DFT results

HfNF (P21/c) was studied in r2SCAN, where its formation energy per atom equals -2.9 eV atom⁻¹.
Within r2SCAN, Hg2Zr6O (Fm-3m) is found to have a formation energy per atom of -0.7 eV atom⁻¹.
beta-ZrSi (Cmcm) was studied in PBEsol, where its formation energy per atom equals -1.0 eV atom⁻¹. In experiments on ZrSi (FeB type, Pnma), the formation enthalpy is -37 kcal/mol (298 K).
Within r2SCAN, SiO2 (Fd-3m) is found to have a formation energy per atom of -3.0 eV atom⁻¹. Experiment gives SiO2 (Fd-3m) a formation enthalpy of -216.1 kcal/mol, or -3.124 eV/atom (β-cristobalite, 298 K).
Hf5Si3N (P63/mcm) was studied in PBEsol, where its formation energy per atom equals -1.1 eV atom⁻¹.
Zr3SiB5 (P-62m) was studied in r2SCAN, where its formation energy per atom equals -0.9 eV atom⁻¹.
InS (Fm-3m) was studied in r²SCAN+rVV10, where its formation energy per atom equals -0.6 eV atom⁻¹. As measured, InS (Pnnm) has a formation enthalpy of -0.729 eV/atom (298 K, combustion calorimetry).
Within r2SCAN, CsC9 (P6/mmm) is found to have a formation energy per atom of -0.1 eV atom⁻¹.
Within r2SCAN, B2 CoHf (Pm-3m) is found to have a formation energy per atom of -0.4 eV atom⁻¹. In the lab, it shows a formation enthalpy of -85.7 kJ/mol (by direct synthesis calorimetry).
GaZn2CuO4 (Pmn2_1) was studied in r2SCAN, where its formation energy per atom equals -1.5 eV atom⁻¹.
AlZnMgNaS4 (I-4) was studied in r2SCAN, where its formation energy per atom equals -1.3 eV atom⁻¹.
Mg4As2O9 (P-3c1) was studied in r2SCAN, where its formation energy per atom equals -2.3 eV atom⁻¹.